Compound	Symmetry	System	Method	Remark	Result	measured
Cd3Hg2Te5	Imm2	-	r2SCAN	-	a-axis length 4.648 Å; b-axis length 23.20 Å; lattice constant c 6.562 Å; mass per unit volume 6.460 g/cm³; mean nearest-neighbour distance 2.841 Å	-
β-PbO	-	-	rev-vdW-DF2	doubtful	hole effective mass (harmonic mean over directions) 2.203 m_0	-
Ti3GaC	Pm-3m	-	PET-OMat-S (machine-learned potential)	-	VRH shear modulus G 85.74 GPa; polycrystalline Young's modulus (Hill) 215.9 GPa; C11 293.7 GPa; C12 77.14 GPa; C44 73.30 GPa; Poisson's ratio (Voigt–Reuss–Hill average) 0.259	-
NbIr	Pnma	-	PET-OMat-S (machine-learned potential)	-	VRH shear modulus G 61.27 GPa; polycrystalline Young's modulus (Hill) 169.3 GPa; Poisson's ratio (Voigt–Reuss–Hill average) 0.382; isotropic aggregate V_P 4.715 km/s; speed of sound (shear waves, polycrystal) 2.062 km/s; Debye characteristic temperature from elastic data 272.7 K	NbIr (L1_0, P4/mmm): Young's modulus = 268 GPa
C2H6Hg	P21/c	+3.38% shear strain between [001] and [010]	r2SCAN+D3(BJ)	-	ΔE vs. the undeformed cell 0.242 meV/atom; tangential stress 0.212 GPa	-
GeSi8C	R3m	-	r2SCAN	-	average volume per atom 18.4 Å³/atom	-
Nb2Rh2In	I4/mmm	-	r2SCAN+D3(BJ)-ATM	-	formation energy -0.41 eV/atom	-
HfNbVTe6	P3m1	-	r2SCAN+rVV10	-	magnetic moment 0.20 μB/atom	-
AsS2	C2/m	-	r2SCAN+D3(BJ)	-	average volume per atom 20.5 Å³/atom	-
C4H2N2O4	P2_1/c	pressure: 4.5 GPa	rVV10	-	average volume per atom 8.6 Å³/atom	C4H2N2O4 (P21/c) at ambient pressure: volume = 10.12 Å³/atom (293 K, diffraction)
ordered Cd0.5Zn0.5Te	P4/mmm	-	PBEsol	-	bulk modulus B_0 60 GPa	-
AsPTe3	C2/m	-	PET-OMAD-S+D3(BJ) (machine-learned potential)	-	average volume per atom 24.3 Å³/atom	-